Computed values

Formula; Symmetry; Case; measured; Functional; Remark; Average volume per atom [Å³/atom]
triclinic Ag2InGaSeTe3; P1; -; -; HSE06; -; 31.0
monoclinic InSbSeTe2; C2/m; -; -; optB88-vdW; -; 31.1
rhombohedral ordered Sc0.8Ga0.2N; R-3m; -; -; PET-MAD-S 1.6 (machine-learned potential); -; 10.9
tetragonal Mg6SnAl; P4/mmm; -; -; PET-MAD-S 1.6 (machine-learned potential); -; 21.4
HgHfF6; R-3; -; -; r2SCAN; doubtful: it relaxed to a cell whose proportions differ from the given one's by over 8%; 16.3
rhombohedral LaPd2Al; R-3m; -; -; rSCAN; -; 20.9
trigonal ScGaAlN3; P3m1; -0.5% uniaxial strain along [1-100]; -; r2SCAN; -; 9.7
AuInS2; R-3m; -; -; PBEsol; -; 23.5
tetragonal ordered MgS0.8Te0.2; I-4m2; +0.75% biaxial strain in the (001) plane; -; PBEsol; -; 24.5
tetragonal MgAgCu2; I4/mmm; -; -; PBEsol; -; 14.2
rhombohedral In2Ga3As4Sb; R3m; -; -; r2SCAN+SOC; -; 26.3
ZrSn2S3Se3; P3m1; -0.5% biaxial strain in the (0001) plane; -; rVV10; -; 25.1
rhombohedral NiAlPSe; R3m; -; -; PBEsol; -; 19.2
orthorhombic LiSb3O4Cl2; Amm2; +3% biaxial strain in the (100) plane; -; PBE0; -; 17.4
tetragonal Mg2CdZnO4; P-4m2; +3% biaxial strain in the (001) plane; -; SCAN; -; 12.9
LiNbO3-type ZnGeO3; R3c; -; -; PBEsol; -; 9.6
Ag2AuTlTiO4; P-42m; -; -; TPSS; -; 20.1
trigonal BaInGeH; P3m1; -; -; LDA; -; 22.1
cubic Sc2C; Fd-3m; -; -; PET-OMAD-S (machine-learned potential); -; 17.2
SrNiF6; R-3m; -; volume 12.02 Å³/atom (diffraction); PBEsol; -; 12.1
tetragonal ZrHf2CuN; P4/mmm; -; -; r2SCAN; -; 16.7
tetragonal CaGeO2S; P4mm; -; -; MACE-MPA-0 (machine-learned potential); -; 15.3
orthorhombic ScNi4In; Cmmm; -; -; PBEsol; -; 14.1
monoclinic TaWIr10; C2/m; -; -; HSE06; -; 14.4
tetragonal MgZrAg; P4/nmm; -; -; LDA; -; 19.3
monoclinic MgSbO2F; P2_1/m; +1% uniaxial strain along [001]; -; r2SCAN+rVV10; -; 13.1
tetragonal ordered Mg0.5Zn0.5Te; P-4m2; -1.2% uniaxial strain along [001]; -; PBEsol; -; 30.5
orthorhombic CsPtH2; Cmcm; -; -; HSEsol; -; 21.9
tetragonal Nb2Ga; I4/mmm; -; -; r2SCAN; -; 17.1
rhombohedral LaBr2; R3m; -1.2% biaxial strain in the (0001) plane; unstrained LaBr2 (P63/mmc): volume 33.71 Å³/atom (diffraction); rVV10; -; 33.4
trigonal SrCu2S2; P-3m1; -; -; rev-vdW-DF2; -; 18.6
monoclinic LuDyO4; Cm; -; -; PBEsol; -; 12.3